{"formula": "IrSb", "sg": "P6₃/mmc, #194", "xc": "DFT-r2SCAN", "lattice parameter a [Å]": 4.028, "cell parameter along the c axis [Å]": 5.559, "theoretical density [g/cm3]": 13.35, "mean NN distance [Å]": 2.709, "shortest interatomic distance [Å]": 2.709, "experiment": "a = 3.978, c = 5.521 Å"}
{"formula": "BaNiRuGe2", "sg": "I-4m2", "case": "(100) surface, 6.1 Å film", "xc": "HSE03", "remark": "doubtful: it includes the strain energy of another functional's geometry", "γ_surf [J m-2]": 1.21}
{"formula": "strontium trisulfide (SrS₃)", "sg": "Aea2, #41", "case": "(010) face, 16.1-Å-thick slab", "xc": "DFT-PBEsol", "electron affinity (EA) [eV]": 3.83}
{"formula": "(110)-oriented Pd₈Cu surface", "sg": "I4/mmm, #139", "case": "5.8-Å-thick slab", "xc": "HISS", "remark": "doubtful: it includes the strain energy of another functional's geometry", "γ_surf [J m-2]": 1.41}
{"formula": "Ra₂PbTeO₆", "sg": "Fm3̄m, #225", "case": "In atom occupying a Pb lattice site, 1-in-4 replacement", "xc": "r2SCAN+rVV10", "remark": "doubtful", "energy of substitution [eV]": 0.21}
{"formula": "Pb4Cd2SnTe7", "sg": "Cm", "case": "Ga substituting for Pb (site 2 of 4), 1 in 12", "xc": "DFT-PBEsol", "lattice parameter a [Å]": 7.689, "lattice constant b [Å]": 4.433, "cell parameter along the c axis [Å]": 25.37, "average distance from the impurity site to the 6 nearest atoms [Å]": 3.016, "volume change per atom [%]": -1.408}
{"formula": "AgZnHgGaS₂Se₂", "sg": "Cm, #8", "xc": "DFT-HSE06", "calculated VBM–CBM gap [eV]": 1.08}
{"formula": "(112̄0)-oriented YHfN₂ surface", "sg": "R3̄m, #166", "case": "8.2-Å-thick slab", "xc": "DFT-r2SCAN", "average DOS within approximately ±0.2 eV of the Fermi level [states/eV per atom]": 0.441}
{"formula": "CoAu₃Al₆", "sg": "P3m1, #156", "case": "neutral Co-on-Au antisite (next to 7 Al), 40-atom simulation cell, with respect to the elemental phases", "xc": "DFT-r2SCAN", "remark": "doubtful", "E_f [eV]": -0.62}
{"formula": "Sc₃ZnO", "sg": "Pm3̄m, #221", "xc": "SevenNet-l3i5 (machine-learned potential)", "Voigt–Reuss–Hill shear modulus [GPa]": 36.94, "polycrystalline Young's modulus (Hill) [GPa]": 96.98, "elastic modulus C11 [GPa]": 137.4, "elastic modulus C12 [GPa]": 60.70, "elastic modulus C44 [GPa]": 36.04, "isotropic Poisson ratio (VRH)": 0.313}
{"formula": "Cs₂InCrI₆", "sg": "Fm3̄m, #225", "xc": "TPSS", "remark": "not the ground state; doubtful: it includes the strain energy of another functional's geometry", "ΔHf [eV atom⁻¹]": -1.00}
{"formula": "InGaSeTe", "sg": "P63mc", "case": "sheet, 1 layer", "xc": "r2SCAN+rVV10", "remark": "doubtful", "electron affinity (EA) [eV]": 3.98}